Computed values

Mo₆TaTi (Amm2) by DFT-PBEsol -> average volume per atom 15.5 Å^3/atom
Cu₄ScLuO₈ (I4̄) by HISS -> average volume per atom 10.1 Å^3/atom
ordered Sn₀.₅Ge₀.₅Se₀.₂₅Te₀.₇₅ (R3m) by rVV10 -> hole conductivity effective mass (directional harmonic mean) 0.245 mₑ
SnTi₂ZrS₈ (P2/m) by HSE06+D3(BJ) -> calculated Eg^dir 1.243 eV
AlAgV₄C₂ (P6̄m2) by optB86b-vdW -> enthalpy of formation -0.42 eV/atom
Pd₂PtMg (P4/mmm), (001)-plane biaxial strain: -2% by DFT-r2SCAN (remark: without LO-TO splitting) -> highest phonon wavenumber at q = 0 (without LO–TO splitting) 272 cm^-1
WNbSe₄ (P2/m) by rVV10 -> average of the 3 shortest interatomic distances from the Se site 2.613 Å
MgSnF6 (R-3) by DFT-HSE06 -> enthalpy of formation -2.63 eV/atom
ordered MgIn₁.₅Ga₀.₅O₄ (R3̄m), (112̄0) biaxial strain, ε∥ = -3.6%, ε⊥ = 0 by DFT-r2SCAN -> total (electronic + ionic) dielectric constant 8.4
PtNb₇ (I4/mmm) by MS1 -> calculated energy gap 0.00 eV
ordered Hf₀.₅Zr₀.₅Zn (P4/mmm) by PET-OMAD-S (machine-learned potential) -> enthalpy of formation -0.27 eV/atom
fergusonite NbLaO₄ (C2/c) by DFT-r2SCAN -> calculated Eg^dir 4.398 eV [observed: optical gap = 4.35 eV (from a fit that allows for excitons, at an unstated temperature, by diffuse reflectance, on a powder)]